DFT results

B3 F12 Sr1 (P63/m, hexagonal) | DFT (r2SCAN) (remark: without LO-TO splitting) | highest zone-center phonon frequency 1020 cm⁻¹
Ge1 Nb1 Rh1 (Pnma, orthorhombic) | HSE06+SOC | undoped Seebeck coefficient (300 K) 15 μV/K | undoped Seebeck coefficient (600 K) 15 μV/K | undoped Seebeck coefficient (900 K) 14 μV/K
Ba2 P1 Sb1 Zn1 (P21/m, monoclinic), electrons as charge carriers | HSE06+SOC | Seebeck coefficient at 300 K (doping 1e+18 per cm³) -569 μV/K | Seebeck coefficient at 300 K (doping 1e+19 per cm³) -372 μV/K | Seebeck coefficient at 300 K (doping 1e+20 per cm³) -186 μV/K | Seebeck coefficient at 300 K (doping 1e+21 per cm³) -49 μV/K
beta-Li3PO4 (Pmn21) | hybrid DFT (HSE06) | electronic permittivity 2.40 | refractive index 1.55 | birefringence 0.013 | reflectance below the gap 0.047 | electronic polarisability 5.83 Å³ per formula unit [observed: refractive index 1.567 (at 589 nm, greatest principal value, optical mineralogy)]